formula & space group & system & experiment & method & remark & result \\
\hline
B2 CuPd & No. 221 & (001) biaxial strain, ε = +1% & unstrained CuPd (Pm-3m): band gap 0 eV (metallic, no gap) & AM05 & - & computed band gap 0.00 eV \\
tetragonal Cr$_{2}$CN & No. 123 & - & - & SevenNet-l3i5 (machine-learned potential) & not the ground state; without LO-TO splitting & highest Γ-point phonon frequency 510 cm-1 \\
B1 InN & - & - & - & DFT-PBE & - & average DOS within approximately ±0.2 eV of the Fermi level 0.009 states/eV per atom \\
orthorhombic Si$_{2}$GeO$_{6}$ & No. 21 & under uniaxial strain of +2% in the [100] direction & - & DFT-PBEsol & - & lattice parameter a 5.246 Å; cell parameter along the b axis 9.020 Å; lattice constant c 5.607 Å; volumetric mass density 2.814 g cm⁻³; mean NN distance 1.633 Å; smallest first-neighbour distance of silicon 1.621 Å \\
tetragonal ordered Sc$_{0.5}$In$_{0.5}$N & No. 129 & - & - & PET-MAD-S 1.6 (machine-learned potential) & - & average volume per atom 11.9 Å^3/atom \\
TiAgAl2 & P4/mmm & at 1.5 GPa & - & DFT-PBE & - & lowest Γ-point phonon frequency excluding acoustic modes (imaginary reported as negative) 146.3 cm-1 \\
monoclinic GaAl$_{6}$PAs$_{6}$ & No. 8 & - & - & DFT-PBEsol & - & formation energy -0.43 eV per atom \\
rhombohedral ordered In$_{0.75}$Ga$_{0.25}$Sb & No. 160 & - & - & DFT-PBEsol & - & average DOS within approximately ±0.2 eV of the Fermi level 0.045 states/eV per atom \\
PbZnS2 & R3m & - & - & HSE06@PBE & - & computed lowest direct band-gap energy E$_{dir}$ 2.306 eV \\
tetragonal PdPb$_{2}$ & No. 140 & (001) biaxial strain, ε = -1% & - & DFT-PBE & - & average DOS within approximately ±0.2 eV of the Fermi level 0.518 states/eV per atom; energy difference ΔE with respect to the unstrained lattice 1.773 meV per atom; mean in-plane stress σ$_{∥}$ (positive = tensile) -1.077 GPa \\
YScSi2O7 & C2 & - & - & DFT-PBEsol & doubtful: it includes the strain energy of another functional's geometry & formation energy -3.30 eV per atom \\
trigonal ordered Ga$_{0.25}$Al$_{0.75}$N & No. 156 & +1.6% strain along [0001], no Poisson relaxation & Ga0.25Al0.75N (alloy, wurtzite, P63mc): band gap 5.25 eV (film, 300 K, deep-UV photoluminescence) & GW (G0W0 from PBE) & - & computed lowest direct band-gap energy E$_{dir}$ 4.611 eV \\
orthorhombic GaAl$_{2}$P$_{3}$ & No. 36 & 56% unlike-species pairs, Cmc21 ordering & - & GFN1-xTB (tight binding) & - & average volume per atom 21.7 Å^3/atom \\
trigonal AgInSe$_{2}$ & No. 156 & - & - & DFT (r2SCAN) & - & average DOS within approximately ±0.2 eV of the Fermi level 0.154 states/eV per atom \\
Ni3Al4 & C2/m & -1% uniaxial strain along [010] & - & DFT-PBEsol & - & average volume per atom 14.0 Å^3/atom \\
NaLiTaNbO6 & R3 & +2.4% uniaxial strain along [0001] & - & DFT-PBE & - & lattice parameter a 5.320 Å; lattice constant c 15.65 Å; volumetric mass density 5.190 g cm⁻³; mean NN distance 1.972 Å; smallest first-neighbour distance of oxygen 1.891 Å; distance from O to its farthest first-shell neighbor 2.164 Å \\